Calculated properties

| Formula | Space group | Case | Theory | Result | experiment |
|---|---|---|---|---|---|
| Hf<sub>2</sub>CSe | R-3m, rhombohedral | - | PBEsol | ν<sub>VRH</sub> 0.246; longitudinal sound velocity v<sub>l</sub> (polycrystalline) 5.047 km/s; polycrystalline shear wave velocity 2.928 km/s; θ<sub>D</sub>^el 386.5 K | - |
| wurtzite GaN | - | +1% isotropic strain within the (10-10) plane | PET-OMat-S (machine-learned potential) | V/N 11.9 A^3/atom | unstrained GaN (P63mc): volume 11.52 Å³/atom (diffraction) |